monoclinic Si3GeC4 (space group Cm, monoclinic), Cm chemical order, 42% hetero-pairs | r2SCAN | volume: 10.7 Å³/atom
tetragonal Ir2Ni4Sn2C (space group P4/mmm, tetragonal) | PBEsol | volume: 12.9 Å³/atom
cubic carbon diselenide (space group Pa-3, cubic) | rVV10 | volume: 28.9 Å³/atom
orthorhombic TaCo2B4 (space group Immm, orthorhombic) | AM05 | volume: 8.3 Å³/atom
orthorhombic hydrogen chloride (space group Pnma, orthorhombic), pressure: 1.5 GPa | rev-vdW-DF2 | volume: 15.9 Å³/atom [measured: HCl (Cmc21) at ambient pressure: volume 19.77 Å³/atom (diffraction)]
monoclinic In8Al2P8BiSb (space group Pm, monoclinic), (010)-plane biaxial strain: +2% | vdW-DF2 | volume: 30.4 Å³/atom
B1 calcium oxide, (110)-plane biaxial strain: -2.4% | MACE-MPA-0 (machine-learned potential) | volume: 13.6 Å³/atom [measured: unstrained CaO (Fm-3m): volume 13.92 Å³/atom (298 K, diffraction)]
rhombohedral Na4AuI5 (space group R-3m, rhombohedral) | PBEsol | volume: 31.3 Å³/atom